Calculated properties

- SrH2 in P6/mmm, No. 191: HSEsol volume 12.3 Å³/atom; vs observed: SrH2 (Pnma): volume 14.93 Å³/atom (293 K, diffraction)
- Bi2TeO6 in P21/c: DFT (r2SCAN) volume 13.3 Å³/atom
- CsWF7 in R3m, No. 160: DFT-PBE volume 35.0 Å³/atom
- Rb2KAg2Cl5 in Immm: r2SCAN+rVV10 volume 28.8 Å³/atom